Calculated properties

monoclinic Mg2HgZnS4 in Cm
functional: PET-OMat-S (machine-learned potential)
volume: 23 Å³/atom

hexagonal Al2SeS in P-6m2
functional: PET-MAD-S 1.6+D3(BJ) (machine-learned potential)
formation energy: -0.9 eV/atom

LiSbO2 in Pmma, +3% biaxial strain in the (001) plane, other dimensions held
functional: DFT (LDA)
remark: doubtful: it relaxed to a cell whose proportions differ from the given one's by over 8%
computed smallest direct gap: 1.764 eV

orthorhombic TaNbAsP in Imm2, +1.5% biaxial strain in the (001) plane, other dimensions held
functional: MACE-MPA-0 (machine-learned potential)
energy relative to the unstrained cell: 10.91 meV/atom
mean in-plane stress, positive in tension: 6.674 GPa

cubic Fe3Mn in Pm-3m
functional: MACE-MPA-0 (machine-learned potential)
shear modulus (Hill average): 95.92 GPa
Young's modulus (Hill average): 219.7 GPa
elastic constant C11: 177.6 GPa
elastic constant C12: 65.94 GPa
elastic constant C44: 137.8 GPa
Poisson's ratio (Hill average): 0.145

2H-SiGe, -2.25% uniaxial strain along [1-100]
functional: Tersoff (force field)
remark: without LO-TO splitting
highest zone-center phonon: 461 cm-1
expt.: Si0.5Ge0.5 (diamond-type random alloy, Fd-3m): highest zone-centre phonon 490 cm⁻¹ (film, 300 K, Raman scattering)

Os2B3C in Pmn21
functional: DFT-PBE
formation energy: 0.2 eV/atom

SnSiO4 in Cmmm, +3.6% shear strain between [100] and [001]
functional: rigid-ion Morse (force field)
lowest optical phonon at the zone centre (negative if imaginary): -219.5 cm⁻¹

rhombohedral GeTe, +2% biaxial strain in the (0001) plane, other dimensions held
functional: DFT (LDA)
computed smallest direct gap: 0.561 eV

rhombohedral Sc3GaO6 in R3
functional: DFT-PBEsol
volume: 11 Å³/atom

rhombohedral As8Te9 in R-3m
functional: PBE+D3(BJ)
formation energy: 0.0 eV/atom

rhombohedral In2SeS in R3m
functional: DFT (LDA)
volume: 26 Å³/atom